## ordered AlTe0.5Se0.5 (space group R3m, #160), V_Te^0, calculated in a cell of 28 atoms
PBE+D3 results
calculated widest gap near the Fermi level: 0.772 eV
calculated gap between filled and empty levels: 0.772 eV

## ordered Cd0.5Zn0.5SnO3 (space group R3, #146), V_O^0 (4-fold site), calculated in a cell of 40 atoms
DFT-PBEsol results
calculated widest gap near the Fermi level: 1.216 eV
calculated gap between filled and empty levels: 1.216 eV

## ordered Hf0.25Ti0.25Zr0.5O2 (space group I-42m, #121), Nb_Hf, 1/5 substitution
DFT (LDA) results
calculated widest gap near the Fermi level: 2.864 eV
calculated gap between filled and empty levels: 0.407 eV

## Pb2F2ClBr (space group P4mm), S substituting for Cl, 1 in 4
DFT-r2SCAN results
calculated widest gap near the Fermi level: 2.079 eV
calculated gap between filled and empty levels: 0.983 eV

## Ga3Al2N5 (space group Cm), neutral Al-on-Ga antisite (site 3 of 3), 30-atom cell
HSE06@PBE results
calculated widest gap near the Fermi level: 4.012 eV
calculated gap between filled and empty levels: 4.012 eV
observed: Al0.4Ga0.6N (alloy, wurtzite, P63mc): band gap = 4.22 eV (film, 295 K, optical transmission)

## InGaS2 (space group R3m), neutral In vacancy, 28-atom cell
DFT (LDA) results
calculated widest gap near the Fermi level: 0.733 eV
calculated gap between filled and empty levels: 0.000 eV

## chalcopyrite-type ZnGeP2, Au_Zn, Au doping level: 25%
DFT-r2SCAN results
calculated widest gap near the Fermi level: 0.992 eV
calculated gap between filled and empty levels: 0.000 eV
observed: undoped ZnGeP2 (chalcopyrite, I-42d): band gap = 2.2 eV (0 K, direct)

## Ga3Al9O16N2 (space group P1), middle pair
r2SCANh+D4 results
remark: doubtful
calculated widest gap near the Fermi level: 2.933 eV